Simulation summary

Formula	Symmetry	Case	Theory	Remark	Result	lab value
ordered Hf₀.₅Ti₀.₅O₂	I4₁/amd	-	PET-OMAD-S (machine-learned potential)	-	direction-averaged lattice contribution to the thermal conductivity at room temperature 2.323 W m⁻¹ K⁻¹; κph(300 K) perpendicular to the c axis 2.020 W m⁻¹ K⁻¹; c-axis κ_lat at room temperature 2.928 W m⁻¹ K⁻¹; average κL at room temperature (isotopically pure) 2.327 W m⁻¹ K⁻¹	-
MgZn₂S₃	Pmn2₁	-	PET-MAD-S 1.6 (machine-learned potential)	-	direction-averaged lattice contribution to the thermal conductivity at room temperature 15.72 W m⁻¹ K⁻¹; average κL at room temperature (isotopically pure) 16.45 W m⁻¹ K⁻¹	-
AlSb	F-43m	at 1 GPa	PET-OMAD-S (machine-learned potential)	-	direction-averaged lattice contribution to the thermal conductivity at room temperature 43.66 W m⁻¹ K⁻¹; average κL at room temperature (isotopically pure) 44.54 W m⁻¹ K⁻¹	AlSb (F-43m) at ambient pressure: thermal conductivity = 0.57 W/(cm K) (300 K, lattice part)
rutile-type ZrO2	P42/mnm	+2% biaxial strain in the (001) plane	PET-MAD-S 1.6 (machine-learned potential)	-	direction-averaged lattice contribution to the thermal conductivity at room temperature 14.44 W m⁻¹ K⁻¹; κph(300 K) perpendicular to the c axis 11.84 W m⁻¹ K⁻¹; c-axis κ_lat at room temperature 19.63 W m⁻¹ K⁻¹; average κL at room temperature (isotopically pure) 14.63 W m⁻¹ K⁻¹	unstrained ZrO2 (phase not stated): thermal conductivity = 2.1 W/(m K) (ceramic, 298 K), thermal conductivity = 2 W/(m K) (ceramic, stabilised), thermal conductivity = 2 W/(m K) (273 to 1473 K)
2H-SnS2	P-3m1	-	r2SCAN+D3(BJ)	doubtful: two programs disagree under rVV10	direction-averaged lattice contribution to the thermal conductivity at room temperature 11.41 W m⁻¹ K⁻¹; κph(300 K) perpendicular to the c axis 16.10 W m⁻¹ K⁻¹; c-axis κ_lat at room temperature 2.026 W m⁻¹ K⁻¹; average κL at room temperature (isotopically pure) 11.66 W m⁻¹ K⁻¹	SnS2 (P-3m1): thermal conductivity = 3.45 W/(m K) (nanostructure, 16 nm, in the basal plane, 295 K, microfabricated thermoelectric measurement platform)
Li₂SiS₃	Imm2	-	PET-MAD-S 1.6 (machine-learned potential)	-	direction-averaged lattice contribution to the thermal conductivity at room temperature 13.80 W m⁻¹ K⁻¹; average κL at room temperature (isotopically pure) 14.03 W m⁻¹ K⁻¹	-
Sc2VPO8	I-4m2	-	DFT (PBEsol)	-	direction-averaged lattice contribution to the thermal conductivity at room temperature 6.005 W m⁻¹ K⁻¹; κph(300 K) perpendicular to the c axis 5.647 W m⁻¹ K⁻¹; c-axis κ_lat at room temperature 6.721 W m⁻¹ K⁻¹; average κL at room temperature (isotopically pure) 6.011 W m⁻¹ K⁻¹; orientationally averaged electronic relative permittivity εr,∞ 4.489; orientationally averaged refractive index in the long-wavelength limit 2.119	-
Hf2N2O	I4/mmm	-	r2SCAN meta-GGA	doubtful: two programs disagree under PBEsol	direction-averaged lattice contribution to the thermal conductivity at room temperature 27.11 W m⁻¹ K⁻¹; c-axis κ_lat at room temperature 18.50 W m⁻¹ K⁻¹; average κL at room temperature (isotopically pure) 27.24 W m⁻¹ K⁻¹; double refraction (ne − no) -0.372	-
ScNiAs	F4̄3m	under biaxial strain of -1% in the (001) plane	PET-OMat-S (machine-learned potential)	-	direction-averaged lattice contribution to the thermal conductivity at room temperature 14.95 W m⁻¹ K⁻¹; κph(300 K) perpendicular to the c axis 15.18 W m⁻¹ K⁻¹; c-axis κ_lat at room temperature 14.50 W m⁻¹ K⁻¹; average κL at room temperature (isotopically pure) 15.41 W m⁻¹ K⁻¹	-
B₃NP₂	Imm2	+2.4% uniaxial deformation along [001]	PET-OMAD-S (machine-learned potential)	-	direction-averaged lattice contribution to the thermal conductivity at room temperature 127.5 W m⁻¹ K⁻¹; average κL at room temperature (isotopically pure) 133.6 W m⁻¹ K⁻¹	-
cadmium oxide (CdO)	P3m1	-	PET-MAD-S 1.6 (machine-learned potential)	-	direction-averaged lattice contribution to the thermal conductivity at room temperature 7.323 W m⁻¹ K⁻¹; κph(300 K) perpendicular to the c axis 7.901 W m⁻¹ K⁻¹; c-axis κ_lat at room temperature 6.166 W m⁻¹ K⁻¹; average κL at room temperature (isotopically pure) 7.542 W m⁻¹ K⁻¹	-
LiNbO2	P63/mmc	+1% uniaxial strain along [11-20]	PET-MAD-S 1.6+D3(BJ) (machine-learned potential)	-	direction-averaged lattice contribution to the thermal conductivity at room temperature 14.64 W m⁻¹ K⁻¹; κph(300 K) perpendicular to the c axis 19.70 W m⁻¹ K⁻¹; c-axis κ_lat at room temperature 4.523 W m⁻¹ K⁻¹; average κL at room temperature (isotopically pure) 14.76 W m⁻¹ K⁻¹	-
2H delafossite silver aluminate	-	-	DFT (PBEsol)	-	direction-averaged lattice contribution to the thermal conductivity at room temperature 42.55 W m⁻¹ K⁻¹; κph(300 K) perpendicular to the c axis 46.60 W m⁻¹ K⁻¹; c-axis κ_lat at room temperature 34.47 W m⁻¹ K⁻¹; average κL at room temperature (isotopically pure) 43.10 W m⁻¹ K⁻¹	-
ordered Sc₀.₅Al₀.₅N	P4̄m2	-	PET-MAD-S 1.6 (machine-learned potential)	-	direction-averaged lattice contribution to the thermal conductivity at room temperature 90.23 W m⁻¹ K⁻¹; κph(300 K) perpendicular to the c axis 101.4 W m⁻¹ K⁻¹; c-axis κ_lat at room temperature 68.00 W m⁻¹ K⁻¹; average κL at room temperature (isotopically pure) 90.30 W m⁻¹ K⁻¹	-
TlBiS2	R-3m	at 2 GPa	PET-OMat-S (machine-learned potential)	doubtful	direction-averaged lattice contribution to the thermal conductivity at room temperature 1.443 W m⁻¹ K⁻¹; κph(300 K) perpendicular to the c axis 1.527 W m⁻¹ K⁻¹; c-axis κ_lat at room temperature 1.274 W m⁻¹ K⁻¹; average κL at room temperature (isotopically pure) 1.444 W m⁻¹ K⁻¹	TlBiS2 (R-3m) at ambient pressure: thermal conductivity = 0.875 W/(m K) (300 K)
chernovite (yttrium arsenate)	-	-	PET-OMat-S (machine-learned potential)	-	direction-averaged lattice contribution to the thermal conductivity at room temperature 10.41 W m⁻¹ K⁻¹; κph(300 K) perpendicular to the c axis 8.291 W m⁻¹ K⁻¹; c-axis κ_lat at room temperature 14.65 W m⁻¹ K⁻¹; average κL at room temperature (isotopically pure) 10.42 W m⁻¹ K⁻¹	-
MgLu₂O₄	Fd3̄m	-	r2SCAN meta-GGA	doubtful	direction-averaged lattice contribution to the thermal conductivity at room temperature 14.69 W m⁻¹ K⁻¹; average κL at room temperature (isotopically pure) 14.71 W m⁻¹ K⁻¹	-
ordered Sn₀.₇₅Ge₀.₂₅O₂	Pmmm	-	PET-OMat-S (machine-learned potential)	-	direction-averaged lattice contribution to the thermal conductivity at room temperature 16.17 W m⁻¹ K⁻¹; average κL at room temperature (isotopically pure) 16.66 W m⁻¹ K⁻¹	-
ZrAuIn	F4̄3m	-	PET-OMAD-S (machine-learned potential)	-	direction-averaged lattice contribution to the thermal conductivity at room temperature 10.87 W m⁻¹ K⁻¹; average κL at room temperature (isotopically pure) 11.00 W m⁻¹ K⁻¹	-
strontium orthogermanate (Sr₂GeO₄)	I4/mmm	under biaxial strain of +1.5% in the (001) plane	PET-MAD-S 1.6 (machine-learned potential)	-	direction-averaged lattice contribution to the thermal conductivity at room temperature 7.476 W m⁻¹ K⁻¹; κph(300 K) perpendicular to the c axis 7.769 W m⁻¹ K⁻¹; c-axis κ_lat at room temperature 6.890 W m⁻¹ K⁻¹; average κL at room temperature (isotopically pure) 7.514 W m⁻¹ K⁻¹	-
delafossite YCuO₂	R3̄m	-	PET-OMat-S (machine-learned potential)	-	direction-averaged lattice contribution to the thermal conductivity at room temperature 18.50 W m⁻¹ K⁻¹; κph(300 K) perpendicular to the c axis 15.45 W m⁻¹ K⁻¹; c-axis κ_lat at room temperature 24.60 W m⁻¹ K⁻¹; average κL at room temperature (isotopically pure) 18.63 W m⁻¹ K⁻¹	-
Y2NbVO8	I-4m2	-	DFT (PBEsol)	-	direction-averaged lattice contribution to the thermal conductivity at room temperature 3.967 W m⁻¹ K⁻¹; κph(300 K) perpendicular to the c axis 3.597 W m⁻¹ K⁻¹; c-axis κ_lat at room temperature 4.708 W m⁻¹ K⁻¹; average κL at room temperature (isotopically pure) 3.969 W m⁻¹ K⁻¹	-
cubic zinc selenide	-	-0.5% uniaxial deformation along [110]	PET-OMat-S (machine-learned potential)	-	direction-averaged lattice contribution to the thermal conductivity at room temperature 16.07 W m⁻¹ K⁻¹; average κL at room temperature (isotopically pure) 16.94 W m⁻¹ K⁻¹	unstrained ZnSe (F-43m): thermal conductivity = 18 W/(m K) (300 K, CVD material)
MgHgSeTe	R3m	-	DFT (PBEsol)	doubtful: two programs disagree under PBEsol	direction-averaged lattice contribution to the thermal conductivity at room temperature 2.217 W m⁻¹ K⁻¹; κph(300 K) perpendicular to the c axis 2.546 W m⁻¹ K⁻¹; average κL at room temperature (isotopically pure) 2.247 W m⁻¹ K⁻¹	-
Na₂CdSe₂	P3m1	-	r2SCAN meta-GGA	-	direction-averaged lattice contribution to the thermal conductivity at room temperature 1.365 W m⁻¹ K⁻¹; κph(300 K) perpendicular to the c axis 1.565 W m⁻¹ K⁻¹; c-axis κ_lat at room temperature 0.965 W m⁻¹ K⁻¹; average κL at room temperature (isotopically pure) 1.373 W m⁻¹ K⁻¹	-
ordered GaSb₀.₈₇₅As₀.₁₂₅	F4̄3m	-	DFT (PBEsol)	-	direction-averaged lattice contribution to the thermal conductivity at room temperature 19.84 W m⁻¹ K⁻¹; average κL at room temperature (isotopically pure) 20.16 W m⁻¹ K⁻¹	-
BeZn₂Se₂Te	P3m1	-	PET-OMat-S+D3(BJ) (machine-learned potential)	-	direction-averaged lattice contribution to the thermal conductivity at room temperature 18.01 W m⁻¹ K⁻¹; κph(300 K) perpendicular to the c axis 19.79 W m⁻¹ K⁻¹; c-axis κ_lat at room temperature 14.45 W m⁻¹ K⁻¹; average κL at room temperature (isotopically pure) 19.27 W m⁻¹ K⁻¹	-
selenium (Se)	P3₁21	+2.25% shear, axes [112̄0] and [0001]	rev-vdW-DF2	doubtful: the differences between the cells may be largely numerical noise or rounding	direction-averaged lattice contribution to the thermal conductivity at room temperature 2.704 W m⁻¹ K⁻¹; κph(300 K) perpendicular to the c axis 1.679 W m⁻¹ K⁻¹; c-axis κ_lat at room temperature 4.753 W m⁻¹ K⁻¹; average κL at room temperature (isotopically pure) 2.754 W m⁻¹ K⁻¹	unstrained Se (P3121): thermal conductivity = 4.52 W/(m K) (along c, 300 K, compiled reference value); unstrained Se (gray, P3121): thermal conductivity = 1.31 W/(m K) (in the basal plane, 300 K); unstrained Se (hexagonal, P3121): thermal conductivity = 2.04 W/(m K) (298 K)
CuAu-ordered In₀.₅Ga₀.₅Sb	P4̄m2	superlattice, 1/1 stacking	PET-OMAD-S+D3(BJ) (machine-learned potential)	-	direction-averaged lattice contribution to the thermal conductivity at room temperature 10.22 W m⁻¹ K⁻¹; κph(300 K) perpendicular to the c axis 10.55 W m⁻¹ K⁻¹; c-axis κ_lat at room temperature 9.553 W m⁻¹ K⁻¹; average κL at room temperature (isotopically pure) 10.29 W m⁻¹ K⁻¹	In0.5Ga0.5Sb (alloy, F-43m): thermal conductivity = 0.053 W/(cm K) (polycrystal, 300 K)
ordered Al₀.₇₅Ga₀.₂₅Sb	P4̄3m	-	DFT (PBEsol)	-	direction-averaged lattice contribution to the thermal conductivity at room temperature 33.48 W m⁻¹ K⁻¹; average κL at room temperature (isotopically pure) 34.12 W m⁻¹ K⁻¹	-
Ga3AlN4	I-42m	+2.4% biaxial strain in the (001) plane	PET-MAD-S 1.6 (machine-learned potential)	-	direction-averaged lattice contribution to the thermal conductivity at room temperature 98.27 W m⁻¹ K⁻¹; κph(300 K) perpendicular to the c axis 101.7 W m⁻¹ K⁻¹; c-axis κ_lat at room temperature 91.46 W m⁻¹ K⁻¹; average κL at room temperature (isotopically pure) 105.5 W m⁻¹ K⁻¹	-
In₃GaP₂As₂	P3m1	-	PET-MAD-S 1.6 (machine-learned potential)	-	direction-averaged lattice contribution to the thermal conductivity at room temperature 24.81 W m⁻¹ K⁻¹; κph(300 K) perpendicular to the c axis 26.31 W m⁻¹ K⁻¹; c-axis κ_lat at room temperature 21.82 W m⁻¹ K⁻¹; average κL at room temperature (isotopically pure) 24.96 W m⁻¹ K⁻¹	-